crystal; space group; case; measured; functional; remark; result
InS; -; point defect Ga_In in a sheet, on 1 of 18 sublattice sites; -; PBEsol+D3(BJ); -; ionization energy 6.10 eV
MnGaSi; I4/mmm; (101) surface, 8.7 Å film; -; LDA; -; net moment 0.39 μB/atom
monoclinic SrTaF7; P2_1/m, monoclinic; -; -; HSE; -; "computed widest gap near the Fermi level 7.808 eV; computed gap between filled and empty levels 7.808 eV"
Ba2Pt2Au2BiAsSb2; Pm; -; -; MS0; -; volume 24.4 Å³/atom
Rh2Sn; Pnma; (001) surface, 8.0 Å film; -; GGA-PBEsol; -; work function 4.68 eV
Fe4AlSi3; P4/mmm; In substituting for Al, 1 in 4; -; PET-OMat-S (machine-learned potential); -; substitution energy 3.02 eV
tetragonal TiNb3C2N2; I4/mmm, tetragonal; point defect V_Nb^0 (next to 4 C and 2 N), 32 atoms per supercell, pure elements as reference; -; rev-vdW-DF2; doubtful: it includes the strain energy of another functional's geometry; defect formation energy 3.62 eV
Ba2NiF6; -; (0001) thin film, ~9 Å thick, indexed on the ordered crystal's axes, outermost Ba replaced by Pb; -; GGA-PBEsol; -; "mean distance to the nearest neighbour 2.108 Å; height between the outermost atoms 6.520 Å; distance from a replaced site to the nearest atom of the rest of the film 2.449 Å"
orthorhombic AuCu2Zn; Pmmm, orthorhombic; -; -; LDA; -; computed band gap 0.00 eV
CsCrSe2; R-3m; (11-20) surface, 7.7 Å film; -; r²SCAN; -; ionization energy 3.29 eV
trigonal CsMoTeO6; P312, trigonal; (11-20) slab, slab thickness = 10.7 Å; -; MVS; -; electron affinity 4.54 eV
tetragonal HfTiAl2; P4/mmm, tetragonal; point defect Zr_Hf, on 1 of 8 sublattice sites; -; HSE; -; substitution energy -0.20 eV
tetragonal Mg12RhIn3; P4/mmm, tetragonal; -; -; GGA-PBEsol; -; density of states within about 0.4 eV of the Fermi level 0.434 states/eV per atom
monoclinic Ti2CoCu3Al2; Pm, monoclinic; point defect Ga_Al (5-fold site), on 1 of 8 sublattice sites; -; r²SCAN; -; "lattice constant a 5.638 Å; lattice constant b 3.281 Å; lattice constant c 5.782 Å; change in volume per atom -0.058 %"
Mg2CdHgTe4; I-4; neutral Mg interstitial, 32-atom cell; -; r²SCAN; -; largest shift of a host atom 2.725 Å
monoclinic AuCu3Al2; C2/c, monoclinic; point defect Al_Cu^0 (next to 6 Al, 2 Au and 4 Cu), 48-atom supercell; -; r²SCAN; -; "mean outward shift of the defect site's first shell of neighbours 0.029 Å; largest shift of a host atom 0.100 Å"
Sc2Ni2Si; Immm; -; -; GGA-PBEsol; -; volume 15.0 Å³/atom
orthorhombic MnNi5; Cmmm, orthorhombic; (010) slab, slab thickness = 5.2 Å; -; LDA; -; computed band gap 0.00 eV
tetragonal Cu3AlTe4; I-42m, tetragonal; point defect V_Al^0, 32 atoms per supercell, pure elements as reference; -; GGA-PBEsol; -; defect formation energy 2.43 eV
trigonal ScPd2AgGa2; P-3m1, trigonal; point defect Pd_Ga^0, 36-atom supercell; -; r2SCAN+SOC; -; density of states within about 0.4 eV of the Fermi level 0.411 states/eV per atom
V4HfTiO10; Amm2; neutral O vacancy (next to 2 Ti and 2 V), 48-atom cell; -; GGA-PBEsol; -; "density of states within about 0.4 eV of the Fermi level 0.635 states/eV per atom; spin polarisation near the Fermi level 92.52 %; net spin moment of the cell 24 μB; largest spin moment on one atom 1.531 μB"
tetragonal La2Ag3GaAl4; P-4m2, tetragonal; point defect Al_La^0, 30-atom supercell; -; r2SCAN+SOC; -; density of states within about 0.4 eV of the Fermi level 0.414 states/eV per atom
monoclinic Sn5O6; P2_1/c, monoclinic; -; -; r2SCAN+rVV10; -; "lattice constant a 13.53 Å; lattice constant b 4.842 Å; lattice constant c 5.769 Å"
C14 HfFe2; P63/mmc; Sc substituting for Hf, 1 in 12; -; GGA-PBEsol; -; substitution energy 0.16 eV
monoclinic Ag2AlInSe4; C2, monoclinic; -; -; HSE; -; "density 5.282 g/cm³; mean distance to the nearest neighbour 2.494 Å; mean distance from In to its 4 nearest neighbours 2.600 Å; mean distance from Al to its 4 nearest neighbours 2.400 Å"
Cd2HgSSe2; I-4m2; (100) surface, 8.5 Å film; -; PBEsol+D3; -; computed smallest direct gap 1.194 eV
hexagonal Zr5Ge3N; P6_3/mcm, hexagonal; point defect C_N, on 1 of 4 sublattice sites; -; GGA-PBEsol; -; substitution energy 2.06 eV
trigonal Li2ZrF6; P-31m, trigonal; -; volume 11.09 Å³/atom (diffraction); r²SCAN; -; volume 10.9 Å³/atom
C40 TiSi2; -; point defect Cd_Si, 5.56% Cd substitution; -; HSE; -; density of states within about 0.4 eV of the Fermi level 0.367 states/eV per atom
monoclinic TlCl2Br; Cm, monoclinic; -; -; GLLB-SC; -; mean electron mass 0.65 m_e
cubic Rb2MnI6; Fm-3m, cubic; point defect Rb_i^0, 36 atoms per supercell, pure elements as reference; -; LDA; doubtful: it includes the strain energy of another functional's geometry; defect formation energy -2.69 eV
tetragonal Sr2SnO4; P4_2/ncm, tetragonal; point defect S_O (site 2 of 3), on 1 of 16 sublattice sites; undoped Sr2SnO4 (Cmce): optical gap 4.6 eV (roughly, at an unstated temperature, by optical absorption); vdW-DF-cx; -; "computed widest gap near the Fermi level 2.205 eV; computed gap between filled and empty levels 2.205 eV"